Experimentally, SnPb4Se4Te (alloy, Fm-3m) has a band gap of 0.14 eV (300 K, handbook value). With GGA-PBEsol, we obtain for SnPb4Se4Te in Cm (remark: doubtful: it relaxed to a cell whose proportions differ from the given one's by over 8%) a calculated E_gap of 0.11 eV.